With HSE06+D3(BJ), we obtain for Sn5S6Te4 in P3m1, trigonal (+1.6% biaxial strain in the (0001) plane, other dimensions held) a computed VBM–CBM gap of 0.00 eV.
With PBEsol+DMFT, we obtain for ReCo2Si in Fm-3m (on the lattice of MnCo2Si) a computed VBM–CBM gap of 0.00 eV.
With HSE06+D3, we obtain for C2H5O3Re in P21/c, monoclinic (at 1.5 GPa) a computed VBM–CBM gap of 4.98 eV.
Experimentally, Cs2NaSmCl6 (Fm-3m) has an optical gap of 4.71 eV (nanostructure, UV-vis absorption). With r²SCAN-L, we obtain for Cs2NaSmCl6 in Fm-3m, cubic (at 4 GPa) a computed VBM–CBM gap of 0.00 eV.
Calculations on Pb3HgSe2Te2 in Amm2 with sX-LDA yield a computed VBM–CBM gap of 0.50 eV.
Experiment gives unstrained Zr2Si (tetragonal, I4/mcm) a band gap of 0 eV (metallic, no gap). Calculations on Zr2Si in Pnma, orthorhombic (+2.4% biaxial strain in the (001) plane) with WC yield a computed VBM–CBM gap of 0.00 eV.
Calculations on LuScCu2O2Se2 in P4mm (-3% uniaxial strain along [110]) with DFT-HSE06 yield a computed VBM–CBM gap of 2.31 eV.
Calculations on Cd3BeSeTe3 in P3m1, trigonal with DFT-PBEsol yield a computed VBM–CBM gap of 0.55 eV.